Formula  Space group  experiment  Functional  Result
LaPdPb  P-62m  -  PBEsol+SOC  a-axis plasma energy 1.8 eV; c-axis plasma frequency 2.7 eV
holmium cobalt carbide (HoCoC2)  Amm2  -  r2SCAN meta-GGA  free-carrier plasma frequency 2.2 eV; RMS Fermi speed 0.25 ×10⁶ m/s; ħω_ln 32 meV; ħω̄_2 47 meV; λ⟨ω²⟩ 580 meV²; phonon energy at which the cumulative electron-phonon coupling λ(ω) reaches half its total 31 meV
iridium telluride (IrTe2)  P-3m1  plasma energy 4.84 eV (single crystal, in the basal plane, 300 K, reflectance), plasma energy 4.84 eV (roughly, in the basal plane, at 300 K, by optical reflectance, on a single crystal)  PBEsol+SOC  a-axis plasma energy 5.0 eV; c-axis plasma frequency 3.6 eV
hafnium gallium carbide (Hf2GaC)  P63/mmc  -  PBEsol+SOC  a-axis plasma energy 4.8 eV; c-axis plasma frequency 1.9 eV